Simulation summary

* Cs2HfCl4Br2 (C2/m), +3% biaxial strain in the (100) plane: r2SCAN meta-GGA length of lattice vector a 12.74 angstrom, unit-cell edge length b 7.654 angstrom, c 6.375 angstrom, calculated density 3.985 g/cc, mean nearest-neighbour distance 2.775 angstrom, shortest Br–X distance (X in the first shell) 2.626 angstrom
* orthorhombic Ag2 Ge1 S4 Sr1 (No. 23): DFT (PBEsol) length of lattice vector a 6.723 angstrom, unit-cell edge length b 6.786 angstrom, c 7.623 angstrom, calculated density 4.815 g/cc, mean nearest-neighbour distance 2.399 angstrom; vs experiment: Ag2 Ge1 S4 Sr1 (tetragonal, I-42m): density 4.688 g/cm³ (calculated from X-ray cell)
* rutile stannic oxide (No. 136): DFT (PBEsol) length of lattice vector a 4.773 angstrom, c 3.217 angstrom, calculated density 6.830 g/cc, mean nearest-neighbour distance 2.067 angstrom, shortest Sn–X distance (X in the first shell) 2.067 angstrom, first-shell Sn bond distance (max.) 2.073 angstrom; vs experiment: a = 4.72, c = 3.16 Å (rutile type), density 7 g/cm³ (cassiterite, synthetic)
* cubic Ge1 Ru2 Zr1 (No. 225): r2SCAN meta-GGA length of lattice vector a 6.245 angstrom, calculated density 9.983 g/cc, mean nearest-neighbour distance 2.704 angstrom, Ge–neighbour distance averaged over the 8 closest atoms 2.704 angstrom
* K2Li2PtO4 (C2/m), +1% uniaxial strain along [001]: HSE06 hybrid DFT length of lattice vector a 11.79 angstrom, unit-cell edge length b 3.230 angstrom, c 6.068 angstrom, calculated density 5.354 g/cc, mean nearest-neighbour distance 2.071 angstrom, shortest O–X distance (X in the first shell) 1.836 angstrom
* trigonal Ga1 In2 P3 (No. 156), (0001) plane strained biaxially by -2.25%: r2SCAN meta-GGA length of lattice vector a 3.976 angstrom, c 10.12 angstrom, calculated density 4.700 g/cc, mean nearest-neighbour distance 2.432 angstrom, shortest Ga–X distance (X in the first shell) 2.351 angstrom, first-shell Ga bond distance (max.) 2.413 angstrom
* rhombohedral Mg1 Se5 Sn4 (No. 166), (0001) plane strained biaxially by +0.5%: r2SCAN meta-GGA length of lattice vector a 4.206 angstrom, c 51.34 angstrom, calculated density 5.662 g/cc, mean nearest-neighbour distance 2.946 angstrom, shortest Sn–X distance (X in the first shell) 2.994 angstrom, first-shell Sn bond distance (max.) 3.039 angstrom
* Ga2InNSbAs (Cm): r2SCAN meta-GGA length of lattice vector a 6.837 angstrom, unit-cell edge length b 11.74 angstrom, c 3.979 angstrom, calculated density 5.944 g/cc, mean nearest-neighbour distance 2.198 angstrom, Sb–neighbour distance averaged over the 4 closest atoms 2.660 angstrom
* orthorhombic Mg1 O4 Zn3 (No. 65), uniaxial [100] strain of -2.4%: r2SCAN meta-GGA length of lattice vector a 5.875 angstrom, unit-cell edge length b 8.619 angstrom, c 3.022 angstrom, calculated density 6.173 g/cc, mean nearest-neighbour distance 2.104 angstrom, shortest O–X distance (X in the first shell) 2.093 angstrom
* tetragonal Mn1 Pt1 (No. 123), uniaxial [001] strain of -0.8%: r2SCAN meta-GGA (remark: doubtful: the run may have ended in a false, metastable or unconverged electronic or spin state) length of lattice vector a 2.850 angstrom, c 3.631 angstrom; vs experiment: unstrained Mn1 Pt1 (P4/mmm): a = 2.726, c = 3.712 Å (diffraction)
* cubic Ag1 Na1 Se1 (No. 216): r2SCAN meta-GGA length of lattice vector a 6.498 angstrom, calculated density 5.079 g/cc, mean nearest-neighbour distance 2.814 angstrom
* AgGaSe2 (P-4m2), +0.8% uniaxial strain along [110]: r2SCAN meta-GGA length of lattice vector a 3.960 angstrom, c 6.339 angstrom, calculated density 5.606 g/cc, mean nearest-neighbour distance 2.489 angstrom, shortest Ag–X distance (X in the first shell) 2.638 angstrom, first-shell Ag bond distance (max.) 2.638 angstrom; vs experiment: unstrained AgGaSe2 (chalcopyrite, I-42d): density 5.84 g/cm³ (X-ray)
* monoclinic Cd1 In3 Mg2 Sc6 (No. 12), (100) plane strained biaxially by +2.4%: r2SCAN meta-GGA length of lattice vector a 10.46 angstrom, unit-cell edge length b 6.643 angstrom, c 7.952 angstrom, calculated density 4.710 g/cc, mean nearest-neighbour distance 3.092 angstrom, first-shell Cd bond distance (max.) 3.455 angstrom
* vacancy-ordered double perovskite rubidium hexabromotitanate(IV): r2SCAN meta-GGA length of lattice vector a 10.56 angstrom, calculated density 3.936 g/cc, mean nearest-neighbour distance 2.789 angstrom, average distance from Br to the nearest atom 2.518 angstrom; vs experiment: a = 10.46 Å (K2PtCl6 type, X-ray powder diffraction)
* NaCl-type scandium arsenide: DFT (PBEsol) length of lattice vector a 5.418 angstrom, calculated density 5.008 g/cc, mean nearest-neighbour distance 2.709 angstrom, As–neighbour distance averaged over the 6 closest atoms 2.709 angstrom; vs experiment: a = 5.49 Å (rock-salt)
* chalcopyrite cadmium tin phosphide (No. 122): HSE06 hybrid DFT length of lattice vector a 5.933 angstrom, c 11.59 angstrom, calculated density 4.772 g/cc, mean nearest-neighbour distance 2.534 angstrom, shortest Cd–X distance (X in the first shell) 2.581 angstrom, first-shell Cd bond distance (max.) 2.581 angstrom; vs experiment: a = 5.9, c = 11.513 Å (X-ray diffraction), density 4.853 g/cm³ (chalcopyrite, X-ray)
* ScZrW4 (F-43m): r2SCAN meta-GGA length of lattice vector a 7.614 angstrom, calculated density 13.11 g/cc, mean nearest-neighbour distance 2.843 angstrom
* triclinic Ga4 S5 Se3 (No. 1), (001) plane strained biaxially by +1.2%: r2SCAN meta-GGA length of lattice vector a 6.577 angstrom, unit-cell edge length b 7.415 angstrom, c 7.484 angstrom, calculated density 3.845 g/cc, mean nearest-neighbour distance 2.272 angstrom, shortest Ga–X distance (X in the first shell) 2.195 angstrom
* orthorhombic Cu2 Si1 (No. 71): r2SCAN meta-GGA length of lattice vector a 2.738 angstrom, unit-cell edge length b 3.537 angstrom, c 7.399 angstrom, calculated density 7.193 g/cc, mean nearest-neighbour distance 2.463 angstrom
* Mg4Zn4S5Se3 (P3m1): r2SCAN meta-GGA length of lattice vector a 3.976 angstrom, c 26.09 angstrom, calculated density 3.515 g/cc, mean nearest-neighbour distance 2.406 angstrom
* tetragonal Ag1 B1 Hg2 Se4 (No. 82), (001) plane strained biaxially by +1.6%: r2SCAN meta-GGA length of lattice vector a 5.901 angstrom, c 11.20 angstrom, calculated density 7.120 g/cc, mean nearest-neighbour distance 2.309 angstrom, shortest Hg–X distance (X in the first shell) 2.676 angstrom, first-shell Hg bond distance (max.) 2.764 angstrom
* CsRb3Sr2Ca2As4 (Fmm2): r2SCAN meta-GGA length of lattice vector a 10.62 angstrom, unit-cell edge length b 10.62 angstrom, c 16.12 angstrom, calculated density 3.451 g/cc, mean nearest-neighbour distance 3.200 angstrom, shortest Rb–X distance (X in the first shell) 3.504 angstrom
* Ba3Lu4O9 (R32): r2SCAN meta-GGA length of lattice vector a 5.999 angstrom, c 24.89 angstrom, calculated density 8.063 g/cc, mean nearest-neighbour distance 2.269 angstrom, shortest O–X distance (X in the first shell) 2.155 angstrom, first-shell O bond distance (max.) 2.359 angstrom
* tetragonal Ag1 Fe2 Ni3 (No. 123): DFT (PBEsol) length of lattice vector a 2.562 angstrom, c 10.71 angstrom, calculated density 9.347 g/cc, mean nearest-neighbour distance 2.470 angstrom